DFT results

NbAs (Pmmn), (001) surface / DFT-r2SCAN / work function φ: 5.33 eV
Ag4Zn3 (I4/mmm), (103) surface / DFT-r2SCAN / work function φ: 4.22 eV
Ta5WCrC5 (Cm), (010) surface / DFT-r2SCAN / work function φ: 4.01 eV
Li4Co2Al5 (Cmcm), (010) surface / DFT-r2SCAN / work function φ: 3.15 eV
HfCoP (Pnma), (112) surface, non-spin-polarized / DFT-r2SCAN / work function φ: 4.06 eV
CsCl-type ZrCo, (221) surface / DFT-r2SCAN / work function φ: 3.41 eV
V3Ni10Si (C2/m), (11-2) surface / DFT-r2SCAN / work function φ: 4.98 eV
Ti4TaN5 (I4/m), (001) surface / DFT-r2SCAN / work function φ: 2.78 eV
CsCl-type HfRu, (210) surface / DFT-r2SCAN / work function φ: 3.83 eV
CaTaN2 (R-3m), (10-14) surface / DFT-r2SCAN / work function φ: 1.86 eV
LaNi2Ir3 (P6/mmm), (21-32) surface, non-spin-polarized / DFT-r2SCAN / work function φ: 4.14 eV
Mg2Ni3Pt (R-3m), (11-23) surface / DFT-r2SCAN / work function φ: 4.24 eV
V2W (Fmmm), (115) surface / DFT-r2SCAN / work function φ: 4.39 eV
AgTe (P-3m1), (11-20) surface / r2SCAN+D4 / work function φ: 5.07 eV
ZrPtGa2 (Cmcm), (021) surface / DFT-r2SCAN / work function φ: 3.88 eV
NdScNi (Pnma), (001) surface, non-spin-polarized / r2SCAN+rVV10 / work function φ: 2.61 eV
Y2Pt4GaPb (P-3m1), (10-12) surface / DFT-PBEsol / work function φ: 3.86 eV
TaW4 (I4/mmm), (107) surface / DFT-r2SCAN / work function φ: 4.56 eV
Pt7Al (P4/mbm), (103) surface / DFT-r2SCAN / work function φ: 5.40 eV
TaNbRe2 (Fm-3m), (331) surface / DFT-r2SCAN / work function φ: 4.30 eV
alpha-Zr (P63/mmc), (21-30) surface / DFT-r2SCAN / work function φ: 3.30 eV [expt.: Zr (α, P63/mmc): work function 4.05 eV]
Ti6Cu8O3 (P-3), (10-11) surface / DFT-r2SCAN / work function φ: 3.97 eV
NbPt5Si (P4/mmm), (001) surface / r2SCAN+rVV10 / work function φ: 5.26 eV
ScNb4Ge3 (I4/mcm), (101) surface / DFT-r2SCAN / work function φ: 3.86 eV
Ag2CuSeBr2 (Imm2), (010) surface / DFT-r2SCAN / work function φ: 5.89 eV
Zr4CuAl7 (P2/m), (012) surface / DFT-r2SCAN / work function φ: 4.03 eV
Ba2ScGaSnO3 (P4/nmm), (100) surface / DFT-r2SCAN / work function φ: 2.56 eV
1T-PtTe2, (0001) surface / r2SCAN+D4 / work function φ: 4.44 eV [expt.: PtTe2 (1T, P-3m1): work function 4.65 eV (single crystal, (001) face, ultraviolet photoelectron spectroscopy)]
PtSbAs (Pnma), (001) surface / DFT-r2SCAN / work function φ: 4.88 eV
Sc2TaN3 (P63/mmc), (10-10) surface / DFT-r2SCAN / work function φ: 3.05 eV
KSrIr3Si3 (P4/nmm), (001) surface / r2SCAN+rVV10 / work function φ: 2.18 eV
ZrVBi (I4/mmm), (001) surface / r2SCAN+rVV10 / work function φ: 3.60 eV